* Ti7C (R3m): PBEsol, harmonic softest optical mode frequency at q = 0 in GGA-PBEsol (negative if unstable) 60 cm⁻¹, highest zone-centre vibrational frequency in PBEsol neglecting LO–TO splitting 672 cm⁻¹, PBEsol-calculated frequency of the lowest-lying cell-doubling phonon (negative for an unstable mode) 30 cm⁻¹, most negative phonon frequency (PBEsol, 0 if no imaginary modes) 0 cm⁻¹, upper edge of the PBEsol phonon spectrum 710 cm⁻¹, average phonon frequency (PBEsol) 260 cm⁻¹
* Na2TaNbS4 (P-6m2), temperature: 300: DFT-r2SCAN 4-phonon to total scattering rate ratio for heat-carrying modes (phonon BTE, r2SCAN, 300 K) 7 %, r2SCAN BTE mean free path Λ50 at 50% thermal conductivity accumulation at 300 K 47.0 nm
* AgInP2Se6 (R3): r²SCAN+rVV10 D_calc 5.14 g cm⁻³, energy above the convex hull of competing phases -20 meV atom⁻¹, energy of cohesion 3.23 eV/atom
* Ba3CuZnSb3 (Amm2): DFT-HSE06 theoretical band gap 0.0 eV
* Ac2Hg2InGa5 (P-4m2): DFT-r2SCAN atomic volume 23 A^3/atom
* RbNa(IO3)2 (P21/c): DFT-r2SCAN D_calc 4.19 g cm⁻³, energy above the convex hull of competing phases 45 meV atom⁻¹, energy of cohesion 3.07 eV/atom
* LiRaF3 (Pm-3m): DD-r²SCANH with spin-orbit coupling Eg^dir − Eg (DD-r2SCANH) 0.00 eV
* Rb2AuCl (P4/mmm): DFT-r2SCAN magnetic moment 0.0 Bohr magnetons per atom
* AsOBr (P21/c): r²SCAN+D4 atomic volume 24 A^3/atom
* KMg2Zn2P3 (R-3m): r²SCAN, of the electrons alone, at long wavelengths optical refractive index 2.913, birefringence Δn 0.524
* wurtzite-stannite copper cadmium germanium sulfide (Pmn21): r²SCAN+rVV10 atomic volume 20 A^3/atom [experiment: volume = 19.85 Å³/atom (diffraction)]
* sodium metasilicate (Cmc21): r²SCAN+rVV10 D_calc 2.68 g cm⁻³, energy above the convex hull of competing phases -52 meV atom⁻¹, energy of cohesion 5.19 eV/atom [experiment: density = 2.61 g/cm³ (298 K)]
* Rb2Li6Pd (Fm-3m): DFT-r2SCAN largest local moment 0.03 μ_B, magnetization 0.01 T, magnitude of the spin polarisation P at the Fermi energy 19 %
* La2GeSiTe (R3m): r²SCAN+rVV10 ΔEf -1.2 eV/atom
* Li4ZnGaAl2 (P-4m2): DFT-r2SCAN ΔEf -0.3 eV/atom
* Er3CuSiS7 (P63): DFT-HSE06 (remark: 4f levels left out) theoretical minimum vertical gap between the valence and conduction bands 3.10 eV
* CsZnAs (P63/mmc): r²SCAN+rVV10 atomic volume 30 A^3/atom
* NbSeCl (R3m): DFT-HSE06 theoretical minimum vertical gap between the valence and conduction bands 1.90 eV
* NbBO4 (I41/amd): r²SCAN+D4 magnetic moment 0.0 Bohr magnetons per atom
* KNaBe2F6 (P1): r²SCAN+rVV10 (remark: without LO-TO splitting) maximum zone-center phonon frequency (no LO-TO splitting) 941 cm⁻¹
* albite (NaAlSi3O8): DFT-HSE06 magnetic moment 0.0 Bohr magnetons per atom
* SrBeO2 (Cmce): DFT-r2SCAN magnetic moment 0.0 Bohr magnetons per atom
* ZnMoN2 (P63/mmc): an optimally tuned hybrid (PBE-based) tuned amount of Fock exchange in the short range 6.0 %, quadratic spread of the Wannier function used to tune the functional 3.49 Å²
* Ba3Sr (Pm-3m): DFT-r2SCAN atomic volume 65 A^3/atom
* Ta4O5 (Cmmm): r²SCAN+rVV10 ΔEf -2.4 eV/atom
* cubic molybdenum trioxide, gap: HSE06, wavelength: 589, thickness: 500: r²SCAN with independent particles and HSE06's gap independent-particle electronic dielectric constant 9.70 [experiment: MoO3 (Pnma): electronic permittivity = 5.31]
* K3PtH6 (P-3m1): DFT-r2SCAN ΔEf -0.4 eV/atom
* BaIn2Pb2 (C2/m): DFT-r2SCAN solar absorptivity of a planar surface 36 %, −Re(ε)/Im(ε) at a wavelength of 532 nm 0.33, R(532 nm) 63 %, visible light transmittance of a film 10 nm thick 19 %, absolute reflectance anisotropy between polarizations at 532 nm 19 points
* tetragonal silver iodide: r²SCAN+D4 minimum energy spacing between the highest and second-highest valence bands near the band edge 0.00 eV, smallest principal effective mass of holes 0.72 mₑ, mh* along the heaviest direction 0.93 mₑ, separation ΔE between the top valence band and the next lower band at the hole band edge 0.00 eV, mean in-plane effective mass of holes mh* 0.72 mₑ, magnitude of the exchange splitting of the conduction band edge 0.00 eV
* CsLiO2 (Cmcm): DFT-HSE06 theoretical minimum vertical gap between the valence and conduction bands 4.02 eV
* Ni6SiSb (P4/mmm): DFT-r2SCAN magnetic moment 0.0 Bohr magnetons per atom
* Tl2AgCuI4 (I-42m): DFT-HSE06 theoretical band gap 1.8 eV